Computed values

Formula & Space group & System & Theory & Result & expt. \\
\hline
orthorhombic TiNbMo5 & Fmm2 & +0.5% [010] uniaxial strain & r2SCAN meta-GGA & average volume per atom 16.1 A^3/atom & - \\
hexagonal YbRh3B2 & P6/mmm & - & HSE06 hybrid DFT & electronic DOS in a window of about ±0.2 eV centered on the Fermi energy 0.139 states/eV per atom & - \\
monoclinic C2Cl6Zn & P21/c & external pressure of 2 GPa & r2SCAN+D3(BJ) & average volume per atom 21.3 A^3/atom & - \\
Sc2O3 & Pbca & - & GGA-PBEsol & average volume per atom 11.3 A^3/atom & Sc2O3 (Ia-3): volume = 11.80 Å³/atom (diffraction) \\
epsilon-Fe & - & +1% [1-100] uniaxial strain & PBEsol+DMFT & highest long-lived on-site d-electron moment in the paramagnetic (PM) phase 0.332 Bohr magnetons; maximum instantaneous local moment of a d shell 1.862 Bohr magnetons; effective mass enhancement 1.552 & - \\
rhombohedral ordered Al0.5Ga0.5 & R-3m & - & MACE-MPA-0 (machine-learned potential) & ΔH_f 0.02 eV atom⁻¹ & - \\
cubic Ru7Co & Fm-3m & +1.6% biaxial strain parallel to (001) & r2SCAN meta-GGA & electronic DOS in a window of about ±0.2 eV centered on the Fermi energy 1.055 states/eV per atom; total energy per atom referenced to zero strain 11.14 meV/atom; average in-plane stress (tensile positive) 8.171 GPa & - \\
tetragonal TiTe3 & P4/mmm & - & SCAN+rVV10 & average volume per atom 28.2 A^3/atom & - \\